Calculations on Y3NTe3 (No. 189) with PET-OMat-S (machine-learned potential) yield a stiffness matrix element C44 of 13.01 GPa.
With PET-OMat-S (machine-learned potential), we obtain for Co2NiFe (No. 139) a stiffness matrix element C44 of 126.1 GPa, a VRH Poisson's ratio of 0.290, a polycrystalline P-wave velocity of 5.680 km/s, a shear sound speed (polycrystalline) of 3.090 km/s and an elastic Debye temperature θ_D of 460.7 K.
Calculations on 4H diamond (C) (P63/mmc) with GFN1-xTB (tight binding) yield a stiffness matrix element C44 of 454.7 GPa, a VRH Poisson's ratio of 0.135, an empirical-model Hv of 77.14 GPa, a polycrystalline P-wave velocity of 18.39 km/s, a shear sound speed (polycrystalline) of 11.95 km/s and an elastic Debye temperature θ_D of 2200 K. Experimentally, C (Fd-3m) has a Vickers hardness of 96 GPa and a transverse speed of sound of 12.35 km/s (295 K, Voigt-Reuss-Hill average of measured elastic constants). Experimentally, C (diamond, 3-layer polytype, Fd-3m) has a Debye temperature of 1860 K (calorimetric, fitted where Cm = half of 3R). Experimentally, C (diamond, Fd-3m) has a Poisson's ratio of 0.07 (indenter) and a longitudinal speed of sound of 18000 m/s.
Calculations on B2 RhAl (Pm-3m) with r²SCAN yield a stiffness matrix element C44 of 122.2 GPa, a VRH Poisson's ratio of 0.289, a polycrystalline P-wave velocity of 6.620 km/s, a shear sound speed (polycrystalline) of 3.605 km/s and an elastic Debye temperature θ_D of 506.5 K.